Simulation summary

BaRuIrAs2 [I-4m2] | PBEsol | volume 21 Å³/atom
rhombohedral HfTaVC2 [R3m] | HISS (remark: doubtful: the average over energy may be far from the value at the Fermi level itself, and can even change the other way) | density of states within about 0.4 eV of the Fermi level 0.322 states/eV per atom
rhombohedral Ga3Al3B2P8 [R3m] | AM05 (remark: doubtful: it includes the strain energy of another functional's geometry) | formation energy -0.3 eV/atom
monoclinic HfZr2TiN4 [C2/m], (010) surface plane, t_film = 4.7 Å | PET-MAD-S 1.6 (machine-learned potential) | surface energy 3.0 J/m2
hexagonal ordered Ba0.5Ca0.5As [P-6m2] | MACE-MPA-0 (machine-learned potential) | bulk modulus 35 GPa
fluorite-type PtAl2 [Fm-3m], (311) surface, 10.7 Å film | BEEF-vdW (remark: doubtful) | density of states within about 0.2 eV of the Fermi level 0.501 states/eV per atom
monoclinic Ge2Si13C [Cm], As-on-Si substitution (As_{Si}) (site 13 of 13), sublattice concentration 1/39 | r2SCAN | substitution energy 0.2 eV
tetragonal Ba2VO4 [I4/mmm] | LDA | density of states within about 0.2 eV of the Fermi level 0.384 states/eV per atom | spin polarisation near the Fermi level 80.70 % | largest spin moment on one atom 0.677 μB
rhombohedral Sb2SSe2 [R-3m], freestanding sheet, layer number N = 1 | HSEsol | theoretical band gap 0.9 eV; vs measured: Sb2SSe2 (alloy, Pnma): band gap 1.25 eV (nanostructure, optical absorption)
cubic LaYPdCu [F-43m], Ag-on-Cu substitution (Ag_{Cu}), sublattice concentration 1/8 | r2SCAN+rVV10 | substitution energy -0.2 eV
Ba6Al3InO12 [Amm2] | r2SCAN | mean electron effective mass 0.63 m_e
rhombohedral Mg2Zn3SSe4 [R3m] | PBEsol | lowest optical phonon at the zone centre (negative if imaginary) 34.01 cm⁻¹
hexagonal Al3As2Sb [P63mc] | LDA | mean electron effective mass 0.10 m_e
Ta5Ru [P4/mmm], Ag substituting for Ru, 1 in 4 | HSE06 | density of states within about 0.4 eV of the Fermi level 0.675 states/eV per atom
rhombohedral AsP3 [R3m], neutral vacant As site (Va_{As}), As-rich case, periodic cell with 64 atoms | optB88-vdW (remark: doubtful: it includes the strain energy of another functional's geometry) | formation energy 1.8 eV
CaPtSi [P21/c], (010) surface, 5.7 Å film | r2SCAN | work function 3.5 eV
half-Heusler TiRhSb, (110) surface plane, t_film = 4.3 Å | r2SCAN+D3(BJ)-ATM | ionization energy 4.4 eV
rhombohedral AuSn2Sb [R-3m], (11-20) surface plane, t_film = 8.4 Å | HSE06 | density of states within about 0.2 eV of the Fermi level 0.374 states/eV per atom
O1-NiO2 [P-3m1], P-on-O substitution (P_{O}), sublattice concentration 1/18 | LDA (remark: doubtful: it includes the strain energy of another functional's geometry) | substitution energy -1.6 eV
monoclinic O2I [P21/c], neutral vacant I site (Va_{I}) (4-fold site), O-rich case, periodic cell with 24 atoms | r2SCAN+D3(BJ) (remark: doubtful) | formation energy 0.9 eV
Zr3In2Al [P4/mmm], (110) surface, 8.7 Å film | PBEsol | density of states within about 0.2 eV of the Fermi level 0.998 states/eV per atom
CaGe3S4 [Pm] | r2SCAN+rVV10 (remark: doubtful: this method may have relaxed the cell to another structure than the given one) | bulk modulus 45 GPa
monoclinic La2PdGe2 [C2/m] | PBEsol (remark: without LO-TO splitting) | highest zone-center phonon frequency 239 cm-1
CuAu-type CuInS2, Sb-on-In substitution (Sb_{In}), sublattice concentration 1/8 | r2SCAN+D3(BJ) | theoretical widest gap near the Fermi level 0.787 eV | theoretical gap between filled and empty levels 0.787 eV; vs measured: undoped CuInS2 (chalcopyrite, I-42d): band gap 1.53 eV (single crystal, 300 K, spectroscopic ellipsometry)